First-principles data

SnS2, sheet / HSE / E_vac − E_VBM: 7.4 eV
orthorhombic HfPdSi in Pnma, pressurized to 5 GPa / GGA-PBE / softest optical mode frequency at q = 0 (negative if unstable): 97.76 1/cm
monoclinic Mn5Se8 in C2/m / RPBE / magnetization M: 0.2 μB per atom
cubic CsPbBr3 in Pm-3m, pressurized to 0.5 GPa / GW (G0W0 from PBE) / computed VBM–CBM gap: 2.6 eV
MgGeN2 in R-3m, -2% biaxial strain in the (0001) plane / GGA-PBEsol / softest optical mode frequency at q = 0 (negative if unstable): 227.0 1/cm / mean high-frequency relative permittivity: 6.090 / orientationally averaged refractive index in the long-wavelength limit: 2.468 / signed birefringence (nε − nω): -0.156
InGa6As7 in R3m, +1.6% biaxial strain in the (11-20) plane / GGA-PBEsol / lattice parameter c: 70.61 angstrom / calculated density: 5.226 g/cm3 / average nearest-neighbor distance: 2.483 angstrom / min. As–1NN distance: 2.469 angstrom / maximum first-shell bond length around arsenic: 2.657 angstrom / strain perpendicular to the (11-20) plane: -0.875 %
orthorhombic CdPbZr2S6 in Pmm2 / GGA-PBEsol / calculated density: 4.503 g/cm3 / average nearest-neighbor distance: 2.495 angstrom / unit cell dimension a: 4.978 angstrom / lattice constant b: 10.01 angstrom / lattice parameter c: 5.139 angstrom / mean distance d_avg of the 4 nearest atoms from the Cd site: 2.586 angstrom
cubic VPtSi in F-43m, lattice fixed to that of VRuSi / PET-OMat-S (machine-learned potential) / softest optical mode frequency at q = 0 (negative if unstable): 262.9 1/cm
monoclinic CrMoN2 in Cm / SevenNet-l3i5 (machine-learned potential) / bulk modulus K: 298 GPa
orthorhombic ordered HfNCl0.5Br0.5 in Pmm2 / LDA (VWN) / computed VBM–CBM gap: 2.0 eV
NiAs-type CrTe in P63/mmc, spin-polarized, FM / GGA-PBEsol / magnetization M: 1.8 μB per atom; vs measured: CrTe (P63/mmc): saturation moment per atom = 1.25 μB
monoclinic Sr2Cr4O9F2 in C2/m / PBE+U / maximum site-projected spin moment: 2.270 μB
monoclinic AgCu2In in Pm / r²SCAN / volume per atom: 15 Å^3/atom
rhombohedral CuGaOSe in R3m / WC / ΔEf: -0.6 eV/atom
hexagonal ordered Pd2Si0.5Ge0.5 in P-6m2, lattice fixed to that of Co4SiGe / r²SCAN / density of electronic states g(E) within roughly 0.2 eV on either side of the Fermi level: 0.284 states/eV per atom
monoclinic ordered Mg0.5Hg0.5Se0.75Te0.25 in Cm / PET-MAD-S 1.6 (machine-learned potential) / ΔEf: -0.8 eV/atom
tetragonal ordered Ge0.5Sn0.5S0.5Te0.5 in P4/mmm, pressurized to 8 GPa / r²SCAN / unit cell dimension a: 4.080 angstrom / lattice parameter c: 5.622 angstrom / calculated density: 6.227 g/cm3 / average nearest-neighbor distance: 2.811 angstrom / min. Sn–1NN distance: 2.811 angstrom / maximum first-shell bond length around tin: 2.885 angstrom
hexagonal YFeO3 in P63/mmc, +3% equibiaxial strain in (0001) / DFT-LDA (remark: not the ground state; doubtful) / energy difference ΔE with respect to the unstrained lattice: 5.976 meV atom⁻¹ / ⟨σ∥⟩ (tension positive): 3.382 GPa
trigonal Sn2ZrS6 in P-3m1, lattice fixed to that of Sn2PtS6 / PBE+D3(BJ) / effective mass of electrons: 0.56 m0
orthorhombic FeCo3 in Cmmm, -2.4% equibiaxial strain in (001) / DFT-LDA / magnetization M: 0.0 μB per atom
trigonal ordered In0.75Ga0.25Se0.75S0.25 in P3m1 / DFT-LDA / effective mass of electrons: 0.07 m0
trigonal HfSnS4 in P-3m1 / PBE+D3(BJ) / elastic stiffness coefficient c33: 37.52 GPa / elastic stiffness coefficient c44: 10.86 GPa / Poisson's ratio from the Hill-averaged bulk and shear moduli: 0.226
orthorhombic YBa2Cu3O7, -1.5% equibiaxial strain in (010) / GGA-PBEsol / volume per atom: 13 Å^3/atom; vs measured: unstrained YBa2Cu3O7 (Pmmm): volume = 13.24 Å³/atom (diffraction)
orthorhombic ordered AlP0.5As0.25Sb0.25 in Pmm2, ε_[010] = +2%, uniaxial / SevenNet-l3i5 (machine-learned potential) / energy difference ΔE with respect to the unstrained lattice: 2.475 meV atom⁻¹ / σ (uniaxial, tension positive): 1.678 GPa